{"formula": "Mg3BN3", "sg": "P4/mmm", "case": "under biaxial strain of +1% in the (001) plane", "xc": "HSE12s", "computed direct band gap [eV]": 1.519, "median optical excitation energy [eV]": 9.224}
{"formula": "CuIrI6 (copper iridium iodide)", "sg": "C2/m", "xc": "SG4", "N(E) within ~0.2 eV of EF [states/eV per atom]": 0.747}
{"formula": "Na2Li2RhO4 (sodium lithium rhodium oxide)", "sg": "C2/m", "xc": "optB88-vdW", "magnetic moment [μB per atom]": 0.11}
{"formula": "Mn4Hg2SeTe5", "sg": "Cm", "xc": "MACE-MPA-0 (machine-learned potential)", "polycrystalline shear modulus in the Voigt-Reuss-Hill approximation [GPa]": 12.63, "E_VRH [GPa]": 34.26, "Poisson's ratio (Voigt–Reuss–Hill average)": 0.356, "longitudinal wave velocity of the polycrystalline aggregate [km/s]": 3.180, "speed of sound (shear waves, polycrystal) [km/s]": 1.504, "ΘD (elastic) [K]": 156.9}
{"formula": "Au7Ni2", "sg": "P-31m", "xc": "HSEsol+SOC", "computed energy band gap [eV]": 0.00}
{"formula": "CuZn2Ge (copper zinc germanide)", "sg": "P63/mmc", "xc": "r2SCAN meta-GGA", "N(E) within ~0.2 eV of EF [states/eV per atom]": 0.318}
{"formula": "SrTlO6Cl", "sg": "P312", "xc": "r2SCAN meta-GGA", "remark": "doubtful: two programs disagree under PBEsol", "computed direct band gap [eV]": 1.339}
{"formula": "ordered In0.5Ga0.5Bi", "sg": "Pmm2", "xc": "PET-OMat-S (machine-learned potential)", "remark": "doubtful: it relaxed to a cell whose proportions differ from the given one's by over 8%; without LO-TO splitting", "highest phonon wavenumber at q = 0 (without LO–TO splitting) [1/cm]": 116}
{"formula": "Ni-Ag-Cu compound Ni2AgCu5", "sg": "C2/m", "case": "+3% [001] uniaxial strain", "xc": "HSE06 hybrid DFT", "computed energy band gap [eV]": 0.00}
{"formula": "AgCr4MnSe8 (silver chromium manganese selenide)", "sg": "F-43m", "case": "under biaxial strain of -2.4% in the (001) plane", "xc": "r2SCAN meta-GGA", "magnetic moment [μB per atom]": 1.14}
{"formula": "LaPdPtGe2 (lanthanum palladium platinum germanide)", "sg": "I-4m2", "xc": "r2SCAN meta-GGA", "E_f [eV/atom]": -0.92}
{"formula": "SrO2 (strontium oxide)", "sg": "Pnma", "case": "P = 10 GPa", "xc": "PET-MAD-S 1.6 (machine-learned potential)", "cell volume per atom [Å3/atom]": 12.8, "lab value": "SrO2 (I4/mmm) at ambient pressure: volume = 13.76 Å³/atom (diffraction)"}
{"formula": "FeCu3C6N6", "sg": "P-31m", "xc": "r2SCAN meta-GGA", "cell volume per atom [Å3/atom]": 15.8}
{"formula": "Sn2Pb2SSeTe2", "sg": "R3m", "xc": "WC", "remark": "doubtful: it includes the strain energy of another functional's geometry", "E_f [eV/atom]": -0.45}
{"formula": "Hf6AlGaN2 (hafnium aluminum gallium nitride)", "sg": "Amm2", "xc": "DFT-LDA", "N(E) within ~0.2 eV of EF [states/eV per atom]": 0.482}
{"formula": "TlPbIBr2", "sg": "Cmc21", "xc": "DFT (PBEsol)", "E_f [eV/atom]": -0.93}
{"formula": "LaEuAg2Cu2Ge4", "sg": "C222", "case": "keeping the SrEuAg2Cu2Ge4 lattice", "xc": "DFT (PBEsol)", "N(E) within ~0.2 eV of EF [states/eV per atom]": 0.767, "electron spin polarization in an energy window around EF [%]": 62.02, "largest local spin magnetic moment μ_spin [μB]": 6.732}
{"formula": "Sr2AlNbO6 (strontium aluminum niobium oxide)", "sg": "Fm-3m", "xc": "BEEF-vdW", "electron effective mass [m_0]": 0.94}
{"formula": "ZrS2I2", "sg": "P-1", "xc": "rev-vdW-DF2", "cell volume per atom [Å3/atom]": 30.4}
{"formula": "Fe-Co-Ni compound Fe5Co2Ni", "sg": "F222", "xc": "PBEsol+DMFT", "computed energy band gap [eV]": 0.00}
{"formula": "Co8BC3", "sg": "C2/m", "case": "ferromagnetic (010) planes stacked antiferromagnetically", "xc": "DFT (PBEsol)", "N(E) within ~0.4 eV of EF [states/eV per atom]": 1.093, "electron spin polarization in an energy window around EF [%]": -7.31, "largest local spin magnetic moment μ_spin [μB]": 0.092, "ΔE vs. the FM-initialized calculation [meV per Co atom]": 0.00}
{"formula": "C14H10N4S4", "sg": "C2/m", "case": "-1.2% uniaxial strain along [001]", "xc": "r²SCAN+D3(BJ)", "cell volume per atom [Å3/atom]": 10.8}
{"formula": "AgInSeTe", "sg": "R3m", "xc": "r2SCAN meta-GGA", "E_f [eV/atom]": -0.35}
{"formula": "Mn-Co compound Mn3Co2", "sg": "C2/c", "xc": "MACE-MPA-0 (machine-learned potential)", "E_f [eV/atom]": -0.04}